Calculated properties

cubic BaSrZr$_2$O$_6$ (barium strontium zirconium oxide) (Fm-3m) / CHGNet 0.3.0 (machine-learned potential) / cell volume per atom 15.1 A^3/atom
NiIr (P4/mmm), 1 + 1 superlattice / rSCAN / cell volume per atom 12.4 A^3/atom
hexagonal SrEuTl$_4$ intermetallic (P-6m2), SL with (m, n) = (1, 1) / LAK (remark: doubtful) / electronic density of states near the Fermi level (within about 0.4 eV) 0.459 states/eV per atom / degree of spin polarisation around E$_F$ 59.08 %
hexagonal CrMoN$_2$ (chromium molybdenum nitride) (P6$_3$/mmc) / PW91 (remark: doubtful: it includes the strain energy of another functional's geometry) / heat of formation -0.65 eV/atom
InGaSe$_2$ (indium gallium selenide), two-dimensional (2D) nanosheet, two stacked monolayers, same orientation, selenium over hollow sites / HSE06 (remark: doubtful) / conduction band minimum below the vacuum level 4.37 eV
PbBi$_2$Te$_4$ (lead bismuth telluride), two-dimensional (2D) nanosheet, bilayer, 180° twist, Te above subsurface Te / rev-vdW-DF2 (remark: doubtful) / conduction band minimum below the vacuum level 4.55 eV
orthorhombic HfMoV$_2$O$_8$ (hafnium molybdenum vanadium oxide) (C222), SL with (m, n) = (1, 1) / PBEsol / electronic density of states near the Fermi level (within about 0.4 eV) 0.540 states/eV per atom / degree of spin polarisation around E$_F$ 81.25 % / maximum spin magnetic moment on a single atom 1.467 Bohr magnetons
orthorhombic FeCoPt$_4$Ni$_2$ intermetallic (Pmmm), SL with (m, n) = (2, 2) / PBEsol / ρ$_{calc}$ 16.16 g cm⁻³ / mean nearest-neighbor separation 2.613 Å / unit cell dimension a 3.626 Å / unit-cell edge length b 5.362 Å / lattice parameter c 10.70 Å / mean interatomic distance between iron and its 12 nearest neighbouring atoms 2.648 Å
orthorhombic Fe$_4$Co$_2$AgAu intermetallic (Pmmm), SL with (m, n) = (2, 2) / PBE / net magnetization 1.76 μB/atom
InGaS2, sheet, two layers, turned 180°, S over a hollow / PBE+D3(BJ) (remark: doubtful) / IP 6.31 eV
HfSTe, two-dimensional (2D) nanosheet, two monolayers in the same orientation, tellurium above hafnium / LDA (remark: doubtful) / work function 5.21 eV
WN (P63/mmc) / PBEsol / cell volume per atom 10.0 A^3/atom; vs expt.: WN (P-6m2): volume 10.23 Å³/atom (diffraction)